{"compound": "Zn4SnSe5", "space_group": "I4/mmm", "system": "in the unit cell of Cd4SnSe5", "method": "MACE-MPA-0 (machine-learned potential)", "remark": "without LO-TO splitting", "ω_max(Γ) [cm-1]": 154}
{"compound": "ScPdGe", "space_group": "P-62m", "method": "HSE", "calculated energy band gap [eV]": 0.0, "experiment": "band gap 0 eV (a metal, no gap)"}
{"compound": "MoAl", "space_group": "Cmmm", "method": "MS1", "average volume per atom [A^3/atom]": 15}
{"compound": "Sc2LuAlO6", "space_group": "R-3", "method": "PET-OMat-S (machine-learned potential)", "lowest Γ-point phonon frequency excluding acoustic modes (imaginary reported as negative) [cm-1]": 127.4, "κl,avg (300 K) [W/(m K)]": 7.824, "κL perpendicular to c at 300 K [W/(m K)]": 8.386, "c-axis phonon thermal conductivity κph at T = 300 K [W/(m K)]": 6.699, "average κL at 300 K (isotopically pure) [W/(m K)]": 7.826}